{"formula": "TaMoCo2", "sg": "#65", "case": "under +1.2% shear between [001] and [100]", "xc": "DFT-PBE", "energy relative to the unstrained cell [meV/atom]": 0.156, "shear stress [GPa]": 0.286}
{"formula": "T2-phase NaNbO3", "case": "ε_biax = -1% in the (110) plane", "xc": "DFT-PBEsol", "remark": "doubtful", "hole mass (harmonic mean over directions) [m_e]": 1.589}
{"formula": "ordered Sc0.8In0.2N", "sg": "#166", "xc": "PET-OMAD-S (machine-learned potential)", "elastic constant C44 [GPa]": 110.1}
{"formula": "tau-MnAl", "experiment": "a = 2.773, c = 3.608 Å (powder, synchrotron X-ray diffraction); MnAl (τ (L1_0), P4/mmm): density 5.2 g/cm³", "xc": "DFT-PBE", "lattice constant a [Å]": 2.748, "lattice constant c [Å]": 3.500, "density [g/cm³]": 5.148, "mean distance to the nearest neighbour [Å]": 2.615}
{"formula": "PbZrO3", "sg": "#38", "experiment": "volume 14.36 Å³/atom (diffraction)", "xc": "DFT-PBEsol", "volume [Å³/atom]": 14}
{"formula": "Mo2ReS5Se", "case": "two-dimensional crystal, +2% uniaxial strain along the shortest lattice vector, other dimensions fixed", "xc": "DFT-PBEsol", "remark": "doubtful", "work function [eV]": 4.4}
{"formula": "Sc2AlGaN4", "sg": "#6", "xc": "DFT-PBE", "remark": "doubtful", "hole mass (harmonic mean over directions) [m_e]": 2.721}
{"formula": "YGa4N5", "sg": "R-3m", "xc": "DFT-PBEsol", "density [g/cm³]": 6.996, "mean distance to the nearest neighbour [Å]": 2.164, "lattice constant a [Å]": 3.103, "lattice constant c [Å]": 37.39, "mean distance from the Ga site to its 6 nearest neighbours [Å]": 2.154}
{"formula": "AlGa2Sb3", "sg": "#44", "case": "pressurized to 8 GPa", "xc": "DFT-PBEsol", "shear modulus (Hill average) [GPa]": 31.08, "Young's modulus (Hill average) [GPa]": 83.34, "Poisson's ratio (Hill average)": 0.340, "longitudinal speed of sound in a polycrystal [km/s]": 4.735, "transverse speed of sound in a polycrystal [km/s]": 2.329}
{"formula": "VCl", "sg": "#225", "xc": "AM05", "remark": "not the ground state", "density of states within about 0.2 eV of the Fermi level [states/eV per atom]": 1.377, "mean Fermi velocity [10⁵ m/s]": 2.881, "spin polarisation near the Fermi level [%]": 75.18, "elastic constant C11 [GPa]": 94.00, "elastic constant C12 [GPa]": 6.07, "elastic constant C44 [GPa]": -20.79}
{"formula": "Hf3V2", "sg": "#156", "xc": "DFT-PBEsol", "remark": "doubtful", "net moment [μB/atom]": 0.3}
{"formula": "HfV3O8", "sg": "#71", "xc": "DFT-r2SCAN", "net moment [μB/atom]": 0.2}
{"formula": "Sr2ZrTiO6", "sg": "#25", "xc": "DFT-PBE", "lowest optical phonon at the zone centre (negative if imaginary) [cm⁻¹]": -164.7, "mean electronic relative permittivity": 4.939, "long-wavelength refractive index (mean over directions)": 2.222}
{"formula": "GeSi2N4", "sg": "#9", "case": "ε_biax = -0.75% in the (001) plane", "xc": "DFT-PBEsol", "lattice constant a [Å]": 6.489, "lattice constant b [Å]": 9.262, "lattice constant c [Å]": 5.689, "density [g/cm³]": 4.365, "mean distance to the nearest neighbour [Å]": 1.748, "shortest distance from Ge to its first shell of neighbours [Å]": 1.815}
{"formula": "2H-Ge", "experiment": "Ge (Fd-3m): volume 22.64 Å³/atom (298 K, diffraction)", "xc": "DFT-PBEsol", "volume [Å³/atom]": 23}
{"formula": "Ga4P3As", "sg": "P-4m2", "case": "-2.4% biaxial strain in the (001) plane", "xc": "HSE06@PBE", "theoretical smallest direct gap [eV]": 2.196}
{"formula": "Bi2O2Se", "sg": "#139", "case": "ε_biax = -0.8% in the (001) plane", "xc": "HSE06@PBE", "theoretical smallest direct gap [eV]": 2.258}
{"formula": "Al2GaN3", "sg": "#156", "xc": "AM05", "remark": "doubtful: it includes the strain energy of another functional's geometry", "energy of formation [eV/atom]": -1.2}
{"formula": "ordered Cd0.75Hg0.25Te", "sg": "#215", "case": "pressurized to 4 GPa", "xc": "PET-OMAD-S (machine-learned potential)", "volume [Å³/atom]": 32}
{"formula": "IrCu6Al", "sg": "#166", "case": "ε_biax = -1% in the (0001) plane", "xc": "DFT-r2SCAN", "strain normal to the (0001) plane [%]": 0.770}
{"formula": "tetragonal PbTiO3", "sg": "P4mm", "case": "+3% uniaxial strain along [100]", "xc": "PET-OMAD-S (machine-learned potential)", "remark": "doubtful: the cells may differ in a second way, such as a distortion that only some of them made, so their differences needn't come from the stated change", "energy relative to the unstrained cell [meV/atom]": 3.456, "uniaxial stress, positive in tension [GPa]": 0.666}
{"formula": "TaNbS5", "sg": "#8", "xc": "MACE-MPA-0 (machine-learned potential)", "bulk modulus [GPa]": 41}
{"formula": "NdLaTe6", "case": "two-dimensional crystal", "xc": "DFT-HSE06", "remark": "doubtful: this k-mesh is coarse for a metal", "work function [eV]": 4.8}
{"formula": "ordered Mg0.5Zn0.5O", "sg": "#6", "case": "+2% biaxial (010) strain at constant perpendicular cell length", "xc": "DFT-PBE", "mean distance to the nearest neighbour [Å]": 2.018, "shortest distance from Zn to its first shell of neighbours [Å]": 2.025, "longest distance from Zn to its first shell of neighbours [Å]": 2.054}
{"formula": "LiMnPO4", "sg": "#148", "xc": "PBE+U", "remark": "not the ground state", "net moment [μB/atom]": 0.7}
{"formula": "α-Zr2N2S", "experiment": "Zr2N2S (P63/mmc): optical gap 2.9 eV (film, nanostructure, 99 nm, ellipsometry)", "xc": "DFT-PBEsol", "theoretical band gap [eV]": 0.5}
{"formula": "La2FeAlO6", "sg": "#225", "xc": "MACE-MPA-0 (machine-learned potential)", "volume [Å³/atom]": 12}
{"formula": "PHF2", "sg": "P212121", "case": "+1% biaxial strain in the (001) plane", "xc": "r2SCAN+D3(BJ)", "longest distance from F to its first shell of neighbours [Å]": 1.611, "strain normal to the (001) plane [%]": -0.168}
{"formula": "HCoSe2", "sg": "Cmcm", "case": "at 10 GPa", "xc": "rSCAN", "density of states within about 0.2 eV of the Fermi level [states/eV per atom]": 0.336}
{"formula": "In2NAs", "sg": "#160", "case": "ε_biax = -1% in the (0001) plane", "xc": "DFT-PBE", "strain normal to the (0001) plane [%]": 0.620}
{"formula": "Ge2Sc2Te5", "sg": "#8", "xc": "WC", "remark": "doubtful: it includes the strain energy of another functional's geometry", "energy of formation [eV/atom]": -0.7}
{"formula": "BaSe", "sg": "Fm-3m", "case": "on the lattice of BaTe", "experiment": "unstrained BaSe (phase not stated): band gap 3.42 eV (2 K, indirect, X-Γ)", "xc": "GW (G₀W₀@PBE)", "theoretical band gap [eV]": 3.3}